Simulation summary

PbSn (space group Pmma) by PBEsol -> bulk modulus 35 GPa
Se5Sn7Te2 (space group R-3m), +6.75% [11-20]/[0001] shear strain by HISS -> calculated band gap 0.00 eV
AgAl7Y2 (space group P-4m2) by OFR2 -> energy of formation -0.32 eV/atom
Al2InN3 (space group Imm2) by PBEsol -> volume 11.9 Å³/atom
NbO4Y (space group P2/c), uniaxially strained by -1.2% along [100] by r2SCAN -> volume 12.2 Å³/atom; vs experimental value: unstrained NbO4Y (C2/c): volume = 12.36 Å³/atom (diffraction)
AsS2 (space group P2_1) by HSE06+D3(BJ) -> calculated band gap 1.93 eV
Ca2HfSb4V (space group P2/m) by PBEsol+DMFT -> largest lasting moment of a d shell in the paramagnet 2.100 μB, largest instantaneous moment of a d shell 2.590 μB
Ba4AsP11 (space group P1) by r2SCAN -> volume 25.8 Å³/atom
Cs3NbO4 (space group Imm2) by WC -> calculated smallest direct gap 3.670 eV
B2Ga2NSr (space group I4/mmm), at 5 gigapascals by rev-vdW-DF2 -> calculated band gap 0.00 eV
CaK2Te2 (space group Ibam) by r2SCAN (remark: without LO-TO splitting) -> top optical phonon 250 cm-1
As2PSc6Se3 (space group C2/m) by OFR2 -> density of states within about 0.4 eV of the Fermi level 0.405 states/eV per atom